formula & symmetry & case & method & remark & result & experiment \\
\hline
Ga3Al3P2N4 & Cm & - & PET-OMat-S (machine-learned potential) & - & heat of formation -0.70 eV/atom & - \\
Fe2O3 & #167 & +1.6% biaxial strain in the (0001) plane & PBEsol & doubtful: the run may have ended in a false, metastable or unconverged electronic or spin state & magnetic moment per atom 0.40 μB per atom & unstrained Fe2O3 (α (hematite), R-3c): saturation moment per atom = 0.002 μB (in a saturating field, along perpendicular to [111], weak ferromagnetic moment of canted antiferromagnet) \\
ZrTiSi2 & #31 & +2.4% biaxial strain in the (001) plane & PW91 & - & calculated bandgap energy 0.00 eV & - \\
NbAs & #194 & - & PW91 & - & electronic density of states near the Fermi level (within about 0.2 eV) 0.419 states/eV per atom; average Fermi velocity 3.141 10⁵ m/s & - \\
ZnGeCl6 & - & free-standing 2D crystal & PBEsol & - & conduction band minimum below the vacuum level 4.98 eV & - \\
GaAlP2 & #160 & -3% biaxial strain in the (0001) plane & GFN1-xTB (tight binding) & - & atomic volume 22.0 Å³ per atom & - \\
SnOS & #198 & +3% uniaxial strain along [110] & B3LYP & doubtful: it includes the strain energy of another functional's geometry & total energy per atom referenced to zero strain -0.181 meV atom⁻¹ & - \\
HfSiO4 & #65 & - & SevenNet-l3i5+D3(BJ) (machine-learned potential) & without LO-TO splitting & highest optical phonon frequency at Γ 822 cm^-1 & HfSiO4 (I41/amd): highest zone-centre phonon = 1022 cm⁻¹ (powder, Raman spectroscopy) \\